First-principles data

TlFeVSe3 (space group No. 11) was studied in r2SCAN meta-GGA, where its n(Tl 6s) per atom summed over filled states equals 1.9, its mean energy of the filled thallium 6s states measured from the valence band edge equals -5.10 eV, its n(Tl 6p) per atom summed over filled states equals 1.0, its n(Fe 3d) per atom summed over filled states equals 6.4, its mean energy of the filled iron 3d states measured from the valence band edge equals -3.60 eV and its n(V 3d) per atom summed over filled states equals 3.8.
GaI3 (space group No. 14) was studied in r²SCAN+rVV10, where its formation enthalpy equals -0.54 eV atom⁻¹. Experimentally, it has a formation enthalpy of -239 kJ/mol (at 298 K).
Within r2SCAN meta-GGA, Ag2Mn2TaS6 (space group No. 12) is found to have a density of states at the Fermi level of 0.24 per eV per atom.
La2Co12P7 (space group No. 174) was studied in r2SCAN meta-GGA, where its magnetic moment per atom equals 0.45 μ_B/atom.
Within r²SCAN+U+rVV10, CsZnMnCl5 (space group No. 15) is found to have a CBM effective mass of 0.54 m_e.
Within r2SCAN meta-GGA, VNi2Ru (space group No. 119) is found to have a formation enthalpy of -0.14 eV atom⁻¹.
Nb2CoIrSn2 (space group No. 6) was studied in r2SCAN meta-GGA, where its computed direct band gap with SOC equals 0.89 eV.
Within r²SCAN+U, Sr2ZnNi2(PO4)4 (space group No. 1) is found to have a depth of the other spin channel's band edge below the valence band maximum of 0.12 eV and a conduction band edge splitting ΔE_c between spin channels of 2.27 eV.
HfF4 (space group C2/c) was studied in r²SCAN shifted to the HSE06 gap, where its photon energy at which the direct absorption coefficient reaches 1 μm⁻¹ equals 8.41 eV, its computed absorption threshold measured from the band-gap energy equals 0.62 eV, its photon energy at which the direct absorption coefficient reaches 10 μm⁻¹ equals 9.10 eV, its direct optical absorption coefficient α at λ = 589 nm equals 0.00 per μm and its limiting efficiency of a 0.5-micrometre-thick solar cell based on the direct absorption spectrum equals 0.0 %.
Ge3AsP2 (space group No. 12) was studied in r²SCAN+rVV10, where its bulk modulus equals 34 GPa.
TiNbMn2 (space group Fm-3m) was studied in r2SCAN meta-GGA, where its interband contribution to ε_2 at 0.5 eV equals 38, its interband contribution to ε_2 at 0.75 eV equals 25, its interband contribution to ε_2 at 1 eV equals 13, its interband contribution to ε_2 at 1.25 eV equals 18, its interband contribution to ε_2 at 1.5 eV equals 21 and its interband contribution to ε_2 at 2 eV equals 29.
Within r2SCAN meta-GGA, defect chalcopyrite MnGa2S4 is found to have a hole eff. mass (ab plane) of 2.6 m_e and a hole mass parallel to the c-axis of 2.4 m_e.
Ti (space group No. 194) was studied in r2SCAN meta-GGA, where its absorption cross section per unit volume of a small sphere in water from 400 to 700 nm equals 14 μm²/μm³ and its absorption cross section per unit volume of a small sphere in water from 700 to 1350 nm equals 4.8 μm²/μm³.
Within r²SCAN+rVV10 shifted to the HSE06 gap, monoclinic MnSb2S4 (space group No. 12) is found to have a principal refractive index at 589 nm (axis nearly normal to the ab plane) of 3.36, a n (λ = 589 nm, E at 8° to a) of 3.68 and a refractive index at 589 nm in a direction 8° from the b axis of 3.78.
NaAu(NO3)4 (space group No. 14) was studied in r2SCAN meta-GGA, where its formation enthalpy equals -0.44 eV atom⁻¹.
Within r2SCAN meta-GGA, orthorhombic Gd2TiO5 is found to have an electron effective mass m_e* along the b direction of 2.0 m_e, an electron m* (∥ a) of 7.0 m_e and a c-axis electron effective mass of 16 m_e.